Compound  Space group  System  Functional  Remark  Result  measured
Zn2SiO4  I-42d  -3% uniaxial strain along [001]  PET-MAD-S 1.6 (machine-learned potential)  -  volume per atom 11.2 A^3/atom  unstrained Zn2SiO4 (R-3): volume = 12.52 Å³/atom (diffraction)
CoCuBi3  #186  on the lattice of CoCuSn3  SCAN+rVV10  -  calculated band-gap energy 0.00 eV  -
Sb2O3  #186  -  MS-B86bl  -  harmonic average of the effective mass of holes over crystal directions 0.923 mₑ  -
CaCuFeGe2  #119  +2.4% biaxial strain in the (001) plane  optB88-vdW  not the ground state  calculated band-gap energy 0.00 eV  -
Cu2MgCl4  #39  at 1 GPa  PBEsol  doubtful  harmonic average of the effective mass of holes over crystal directions 1.575 mₑ  -
PuSn3  #221  -  SCAN+rVV10  not the ground state  magnetic moment per atom 1.39 Bohr magnetons per atom  -
Ba2SiO2S2  #11  -  MACE-MPA-0 (machine-learned potential)  without LO-TO splitting  highest phonon wavenumber at q = 0 (without LO–TO splitting) 880 cm^-1  -
Ti2TaVN2  #99  -1.5% biaxial strain in the (100) plane  PET-OMat-S (machine-learned potential)  -  E_strained − E_unstrained 5.460 meV per atom; mean biaxial stress (tension positive) -4.631 GPa  -
Zn2SnTe3  #164  -  MVS  -  average DOS within approximately ±0.2 eV of the Fermi level 0.146 states/eV per atom  -
Fe2CoPt3  P2/m  -  LDA  -  volume per atom 12.9 A^3/atom  -
Cs4KCuO2Se  #123  -  LAK  -  volume per atom 35.5 A^3/atom  -
FeSe  P63/mmc  -  LDA+SOC  -  average DOS within approximately ±0.2 eV of the Fermi level 1.118 states/eV per atom; largest local spin magnetic moment μ_spin 1.494 Bohr magnetons; largest orbital moment magnitude on any atom 0.072 Bohr magnetons  -
Ba3Ga4Ge2  #12  +0.75% biaxial strain in the (001) plane  r2SCAN  doubtful  min. Ba–1NN distance 3.533 angstrom; first-shell Ba bond distance (max.) 3.683 angstrom  -
NpPd2Si2  #139  +2.4% biaxial strain in the (110) plane  PBEsol  not the ground state; doubtful: the result may have an error that comes from the set-up or the analysis  largest local spin magnetic moment μ_spin 3.421 Bohr magnetons  -
MoPt3  #194  -  MEAM (force field)  -  bulk modulus 272 GPa  -
Co4AgSn5  #123  -  HSE06  -  average DOS within approximately ±0.2 eV of the Fermi level 0.419 states/eV per atom; DOS spin polarization near EF -22.94 %; largest local spin magnetic moment μ_spin 1.995 Bohr magnetons  -
CsMnBr3  #194  +2% biaxial strain in the (0001) plane  PBEsol  not the ground state  electron effective mass m* 1.40 mₑ  -
ScBN2  #160  -  GW (G0W0 from HSE06)  -  calculated smallest direct gap 4.199 eV  -
Na2UF8  #139  -  r2SCAN  -  harmonic average of the effective mass of holes over crystal directions 3.876 mₑ  -
Fe2Co5Ni5  #12  -  BEEF-vdW  -  calculated band-gap energy 0.00 eV  -
Cu2HgSnSSe3  #8  -  PET-OMat-S+D3(BJ) (machine-learned potential)  -  volume per atom 23.5 A^3/atom  -
LaNi5  #191  on the lattice of PuNi5  PBEsol  -  average nearest-neighbor distance 2.453 angstrom; average distance from the La site to its 18 nearest neighbors 2.982 angstrom  -
ZrSnPtSe6  #156  +1% biaxial strain in the (0001) plane  rSCAN  -  calculated band-gap energy 0.24 eV  -
Ti2Co2Al  #71  -  PBEsol  -  volume per atom 13.4 A^3/atom  -
AgGe2Te3  #12  C2/m order  MACE-MPA-0 (machine-learned potential)  -  polycrystalline transverse sound velocity 1.754 km s⁻¹; elastic Debye temperature θD 196.2 K  -
MnB2  P6/mmm  +2.4% uniaxial strain along [0001], other dimensions held  MACE-MPA-0 (machine-learned potential)  -  E_strained − E_unstrained 3.120 meV per atom; uniaxial stress σ (positive in tension) 5.550 GPa  -
Pb2FeH6  #225  -  PET-OMat-S (machine-learned potential)  -  longitudinal acoustic velocity (polycrystalline average) 2.836 km s⁻¹; polycrystalline transverse sound velocity 0.990 km s⁻¹; elastic Debye temperature θD 148.9 K  -
LaFI2  #194  -  PBEsol+D3(BJ)  -  elastic stiffness c13 18.99 GPa; elastic stiffness c33 54.67 GPa; elastic stiffness c44 17.87 GPa; ν (Hill average) 0.272  -
MnAl  #74  spins ferromagnetic  r2SCAN  -  magnetic moment per atom 1.18 Bohr magnetons per atom  -
Hf4InC2Sb  #187  -  HSE06  doubtful: it includes the strain energy of another functional's geometry  ΔHf -0.86 eV per atom  -
HoAs2O4I  P4/mmm  -  mBEEF  -  magnetic moment per atom 0.50 Bohr magnetons per atom  -
KGeVCl6  #5  spins up-up-down-down  PBEsol  -  average nearest-neighbor distance 2.475 angstrom  -